Simulation summary

| formula | space group | case | functional | volume [Å³ per atom] | measured |
|---|---|---|---|---|---|
| Au | Fm-3m | - | DFT (PBEsol) | 17.3 | volume 16.88 Å³/atom (293 K, diffraction) |
| Sr2TiFeO6 | P4/mmm | - | PET-OMat-S (machine-learned potential) | 12.1 | - |
| CaMg4Y | P-6m2 | - | WC | 26.2 | - |
| CsCl-type RuAl | - | +0.8% uniaxial deformation along [001] | PET-MAD-S 1.6 (machine-learned potential) | 13.3 | unstrained RuAl (Pm-3m): volume 13.39 Å³/atom (diffraction) |
| WMoS4 | Pmma | under 4 GPa pressure | MACE-MPA-0+D3(BJ) (machine-learned potential) | 16.9 | - |
| BaGe | Cmcm | -2% uniaxial deformation along [100] | PET-MAD-S 1.6 (machine-learned potential) | 32.8 | unstrained BaGe (Cmcm): volume 32.45 Å³/atom (diffraction) |
| HfMoN2 | P-6m2 | - | PET-OMat-S (machine-learned potential) | 12.6 | - |
| SiGe | Pmna | - | GFN1-xTB (tight binding) | 23.0 | - |
| Sr2ZrTiO6 | Fm-3m | -1% uniaxial deformation along [001] | DFT (PBE) | 13.2 | - |
| SnWO5 | Amm2 | - | r2SCAN meta-GGA | 13.9 | - |
| alpha-LiAlO2 | - | -0.5% uniaxial deformation along [0001] | PET-OMat-S+D3(BJ) (machine-learned potential) | 7.9 | unstrained LiAlO2 (P41212): volume 10.52 Å³/atom (diffraction) |
| Co3NiSi8 | C2/m | -1% uniaxial deformation along [100] | DFT (PBE) | 12.8 | - |
| Ru3Cu2NiAl6 | Cmmm | -2.4% uniaxial deformation along [010] | DFT (PBEsol) | 12.7 | - |
| Al2GeSiO7 | Cm | - | DFT (PBEsol) | 10.5 | - |
| YInN2 | P4/mmm | +2% biaxial strain in the (001) plane | r2SCAN meta-GGA | 14.2 | - |
| Fe7Ni | Im-3m | - | DFT (PBE) | 11.7 | - |